compound; symmetry; functional; remark; highest optical phonon frequency at Γ [cm^-1]; measured
HgO2; C2/m; r2SCAN+rVV10; without LO-TO splitting; 861; -
GeSb₂Te₄; Pbam; r2SCAN+rVV10; without LO-TO splitting; 185; GeSb2Te4 (alloy, R-3m): highest zone-centre phonon = 172.5 cm⁻¹ (film, Raman scattering at 633 nm)
Sr3Te2O9; P63/mmc; r2SCAN meta-GGA; "has imaginary modes; without LO-TO splitting"; 800; -
CoP2O6; C2/c; r2SCAN+U; without LO-TO splitting; 1331; -
Ba₂CuAlF₉; P2₁; r2SCAN meta-GGA; "has imaginary modes; without LO-TO splitting"; 669; -
FeInF₆; P3̄1c; r2SCAN+U; without LO-TO splitting; 623; -
AgInSeS; I2₁2₁2₁; r2SCAN+rVV10; without LO-TO splitting; 314; -
fergusonite GdTaO₄; C2/c; DFT (PBEsol); without LO-TO splitting; 797; -
CuIrAsO₆; P3̄1c; r2SCAN meta-GGA; "has imaginary modes; without LO-TO splitting"; 668; -
TlHgO; C2/m; r2SCAN+rVV10; without LO-TO splitting; 540; -
Sr₃MnN₃; Cmcm; r2SCAN meta-GGA; without LO-TO splitting; 716; -
SnPO₄; C2/m; r2SCAN meta-GGA; "has imaginary modes; without LO-TO splitting"; 1185; -
ordered CaSe₀.₇₅S₀.₂₅; P2/c; r2SCAN+rVV10; without LO-TO splitting; 266; -
TiMnRhSi; F4̄3m; r2SCAN meta-GGA; without LO-TO splitting; 312; -
La3ONSe2; C2/m; r2SCAN meta-GGA; without LO-TO splitting; 525; -
SrAuScSe₃; P2₁/m; r2SCAN meta-GGA; "has imaginary modes; without LO-TO splitting"; 253; -
ordered Sc₃.₅In₁.₅N; Cmmm; r2SCAN meta-GGA; without LO-TO splitting; 487; -
Ag₄ZrS₄; I4̄2m; r2SCAN meta-GGA; without LO-TO splitting; 381; -
SrGeAs₂; I4̄2d; r2SCAN+rVV10; "has imaginary modes; without LO-TO splitting"; 282; -
C₁₂H₁₆CoN₂O₈; Imm2; r2SCAN+rVV10; without LO-TO splitting; 3379; -
ZnSiP; C2/m; r2SCAN meta-GGA; without LO-TO splitting; 494; -
AgGaTeSe; I212121; r2SCAN+rVV10; without LO-TO splitting; 230; -
TiSnO₄; I4₁md; r2SCAN meta-GGA; without LO-TO splitting; 780; -
CaCoAs₂O₇; P2₁/c; r2SCAN+U; without LO-TO splitting; 930; -